Simulation summary

r2SCAN gives a (100) slab of Y₆Pt₂Al (Immm, no. 71) (remark: on (100), C next to Y, H to Pt and Y) a DFT-r2SCAN energy of side-by-side CH₄ dissociation products of -1.17 eV.
r2SCAN predicts that SrCu₂Al₉ (I4₁/amd, no. 141) has a volume of 17 Å^3/atom.
r2SCAN predicts that a (101̄2) slab of Ni₂TiSi (P6₃/mmc, no. 194) (no spin) has a surface energy γ of 2.5 J m-2.
PBEsol gives Sc16Cu32Ga15N (Im-3m) an incompressibility of 119 GPa.
r2SCAN predicts that a (101̄1) slab of La₂Rh₂Zn₁₅ (R3̄m, no. 166) has a surface energy γ of 1.1 J m-2.
r2SCAN predicts that wadsleyite (Mg2SiO4) (Imma) has a rigidity modulus of 115 GPa and a modulus of elasticity of 283 GPa. Experimentally, Mg2SiO4 (Imma) has a shear modulus of 115 GPa (Brillouin scattering). Experimentally, Mg2SiO4 (orthorhombic, Pnma) has a Young's modulus of 201 GPa (polycrystal, 293 K).
r2SCAN+rVV10 predicts that LaNi2In2 (I4/mmm) has a rigidity modulus of 30 GPa and a modulus of elasticity of 82 GPa.
r2SCAN gives interstitial F in In4As3P (Pmm2) (remark: may include the filling of a band) a binding energy of an extra fluorine atom to the host lattice of 2.36 eV.
r2SCAN predicts that MnCo (P4/mmm) (remark: the magnetic order is undecided) has a net spin moment of 0.5 μB per atom.
r2SCAN gives Au₁₂ZnIn₃ (Pmm2, no. 25) a rigidity modulus of 15 GPa and a modulus of elasticity of 43 GPa.
r2SCAN predicts that YPt₂Al (P6₃/mmc, no. 194) has an incompressibility of 137 GPa.
r2SCAN predicts that Ho8Cr7MoO32 (I222) has an incompressibility of 142 GPa.
HSE06 gives ZrSnO₄ (P2/c, no. 13) a calculated E_gap of 5.2 eV.
r2SCAN gives CeNb₂N₄ (Cmcm, no. 63) (remark: the magnetic order is undecided) a highest magnetic moment on any atom of 0.46 μB, a magnetization of 0.07 T and a Fermi-level spin polarization magnitude of 54 %.
r2SCAN predicts that Y₃Al₅O₁₂ garnet has a volume of 11 Å^3/atom. Experimentally, it has a volume of 10.80 Å³/atom (293 K, diffraction).
r2SCAN gives Sc₂PTe (R3̄m, no. 166) a volume of 22 Å^3/atom.
r2SCAN gives a (201) slab of ZrCoGe (Pnma, no. 62) a surface energy γ of 2.0 J m-2.
r2SCAN gives NaBa₃Ir₂O₉ (P6₃/mmc, no. 194) a D_calc of 7.38 g cm⁻³, an energy above the lowest-energy combination of other phases of -37 meV atom⁻¹ and a cohesion energy of 5.09 eV/atom.
r2SCAN+rVV10 gives Sc₂TiO₅ (Cmcm, no. 63) an enthalpy of formation of -3.7 eV/atom.
r2SCAN+rVV10 predicts that the (110) surface of Nb3Te (Pm-3n) has a surface energy γ of 1.9 J m-2.
PET-MAD, on structures that it relaxed and DFT didn't predicts that a (112̄0) slab of Co₄Ga₃Ge (R3̄m, no. 166) (remark: on (11−20), next to Co) has a dissociative adsorption barrier of gas-phase CH₄ (MLIP, on MLIP-relaxed structures) of 1.02 eV, a dissociation barrier of adsorbed CH₄ (MLIP, on MLIP-relaxed structures) of 1.14 eV, a transition-state energy ETS for dissociative adsorption of CH₄ (ML force field for both relaxation and energies) of 1.02 eV and an E_ads(dissociated CH₄, adjacent fragments, MLIP//MLIP) of 0.66 eV.
r2SCAN predicts that BaCu₄As₃ (P4/mmm, no. 123) has a calculated E_gap of 0.0 eV.
r2SCAN+rVV10 predicts that Cu₁₆Mg₈Sn₇MoTe₃₂ (I4̄2m, no. 121) has an incompressibility of 51 GPa.
r2SCAN+rVV10 gives a (0001) slab of ordered In₀.₅Ga₀.₅O (R32, no. 155) a valence band maximum below the vacuum level of 4.2 eV.